Calculated properties

Cd1 Pb1 Te2 [R3̄m], (112̄0) surface, thickness t = 11.2 Å by RPBE -> ionisation energy 4.36 eV
diamond cubic silicon, (111) surface, 9.4 Å slab, dangling bonds saturated with H by HSE06@PBE -> ionisation energy 5.14 eV
Bi3 Sb1 Te6 [Pm], sheet, 2L by HSE06@PBE -> ionisation energy 5.16 eV
Na2 O2 Pt1 [Immm], (010) surface, thickness t = 9.3 Å by PBE -> ionisation energy 2.82 eV
phosphorus, substitutional Sb dopant in a sheet, 1 in every 32 substituted by WC (remark: doubtful) -> ionisation energy 5.96 eV
In2 Se1 Te1 [R3m], sheet, layer number N = 1 by PW91 (remark: doubtful) -> ionisation energy 5.39 eV
As1 Ga1 In1 Sb1 [P3m1], (112̄0) surface, thickness t = 4.3 Å by LDA -> ionisation energy 5.39 eV
Mo2SeS3, sheet by HSE03 -> ionisation energy 6.04 eV
Ge4 Si1 [C2/m], (100) surface, 11.6 Å slab, dangling bonds saturated with H by WC -> ionisation energy 4.49 eV
Sn2PbS3 [P-3m1], (10-10) surface, 14.5 Å film by HSEsol -> ionisation energy 5.20 eV
Al2 P1 Sb1 [P3m1], (112̄0) surface, thickness t = 8.2 Å by LAK -> ionisation energy 5.29 eV
silicon dioxide, (001) film, ~8 Å thick, outermost Si replaced by Ge by PBE -> ionisation energy 6.26 eV
Cd4 Mg1 Se2 Te3 [I4̄m2], (100) surface, thickness t = 4.5 Å by r²SCAN -> ionisation energy 5.59 eV
Ge2 Si3 Sn1 [P3m1], (112̄0) surface, 6.1 Å slab, dangling bonds saturated with H by RPBE -> ionisation energy 4.70 eV
Cl1 Ga1 Te1 [Pnnm], sheet, 2L by PBE+D3(BJ) -> ionisation energy 6.48 eV
O4 Si1 Sn1 [Cmmm], (010) surface, thickness t = 12.9 Å by PBEsol -> ionisation energy 7.32 eV
Mg2 S3 Se3 Sn1 Zn3 [P31m], (101̄0) surface, thickness t = 18.1 Å by LDA -> ionisation energy 4.91 eV
SnSi2Ge3 [Imm2], (010) surface, 12.1 Å film, hydrogen-capped by PBEsol -> ionisation energy 4.18 eV
CdO [F-43m], (110) surface, 14.6 Å film by PBE -> ionisation energy 5.67 eV
aluminum oxide [R3m], (112̄0) surface, thickness t = 4.5 Å by SCAN -> ionisation energy 6.67 eV
baddeleyite (zirconium dioxide), (001) surface, thickness t = 10.6 Å by PBE -> ionisation energy 7.11 eV
Cs2ClBr [R-3m], (10-10) surface, 5.9 Å film by PBEsol -> ionisation energy 5.39 eV
Al1 As4 In3 [Cm], (010) surface, thickness t = 8.4 Å by revTPSS -> ionisation energy 5.06 eV
Cl1 H3 O1, S dopant on an O site in a sheet, 1 in every 4 substituted by HSE06 (remark: doubtful) -> ionisation energy 8.71 eV
4H-silicon carbide, (101̄0) surface, 10.7 Å slab, dangling bonds saturated with H by PBE -> ionisation energy 5.01 eV
cristobalite-type aluminium phosphate [I4̄], (100) surface, thickness t = 10.2 Å by PBE+D3(BJ) -> ionisation energy 8.38 eV
Bi2 Sb2 Se1 Te5 [C2/m], sheet, 2L by PBE+D3(BJ) -> ionisation energy 4.87 eV
Hf1 S4 Sn1 [P2/m], sheet, layer number N = 1 by r2SCAN+D3(BJ) -> ionisation energy 6.91 eV
CuScSe2 [I-42d], (110) surface, 8.0 Å film by r²SCAN -> ionisation energy 6.03 eV
Mo1 S4 W1 [Pmma], sheet, layer number N = 1 by rVV10 -> ionisation energy 5.94 eV
alpha-germanium monoselenide [Pnma], sheet, 3L by LDA -> ionisation energy 4.45 eV [expt.: GeSe (orthorhombic layered, Pnma): ionisation energy 5.48 eV (XPS)]
GaAl2PAs2 [P3m1], (11-20) surface, 7.9 Å film by HSE06@PBE -> ionisation energy 5.75 eV